First-principles data

Q: What does PET-OMat-S (machine-learned potential) give for NiCoPtAl3 [P4mm]?
A: The bulk modulus B0 is 171 GPa.

Q: What does PET-OMAD-S (machine-learned potential) give for Hg2Zn3S4Se [R3m]?
A: The bulk modulus B0 is 65 GPa.

Q: What does GGA-PBEsol give for Rb2KVO8 [I-42m]?
A: The bulk modulus B0 is 34 GPa.

Q: What does DFT-LDA give for wurtzite Si0.5Ge0.5?
A: The bulk modulus B0 is 82 GPa.

Q: What does GGA-PBE give for alpha-cristobalite-like carbon dioxide [P4_12_12]?
A: The bulk modulus B0 is 126 GPa.
In the lab, CO2 (Pa-3) shows a bulk modulus of 8 GPa (from measured speeds of sound).

Q: What does MACE-MPA-0 (machine-learned potential) give for ScTaGa2 [Pmmm]?
A: The bulk modulus B0 is 122 GPa.

Task: estimate the GGA-PBEsol result for HfPdAl [F-43m].
Answer: bulk modulus B0 130 GPa

Q: What does r²SCAN give for ZrTaC2 [P4/mmm]?
A: The bulk modulus B0 is 282 GPa.

Task: estimate the PET-OMat-S (machine-learned potential) result for ZrWSiN [R3m].
Answer: bulk modulus B0 167 GPa

Task: estimate the GGA-PBEsol result for In2AlP3 [I-4m2].
Answer: bulk modulus B0 72 GPa

Task: estimate the revPBE+D3 result for Sb2Te3 [R-3m].
Answer: bulk modulus B0 30 GPa
Measurements on it find a bulk modulus of 44.8 GPa (single crystal).

Q: What does SevenNet-l3i5 (machine-learned potential) give for Sn3PbSeS3 [Immm]?
A: The bulk modulus B0 is 53 GPa.

Task: estimate the GGA-PBEsol result for cubic dimagnesium silicide.
Answer: bulk modulus B0 57 GPa
In the lab, it shows a bulk modulus of 57 GPa.

Task: estimate the SevenNet-l3i5 (machine-learned potential) result for NbSiC2 [P3m1].
Answer: bulk modulus B0 192 GPa

Task: estimate the GGA-PBE result for elemental bismuth (Bi) [Im-3m].
Answer: bulk modulus B0 53 GPa
Measurements on Bi (R-3m) find a bulk modulus of 34.2 GPa (at 4.2 K, from ultrasonic wave velocities, on a single crystal).

Task: estimate the GGA-PBE result for HfSSe [R3m] (remark: doubtful: differences from other cells or methods may come from unequal k-meshes, smearings or other settings).
Answer: bulk modulus B0 40 GPa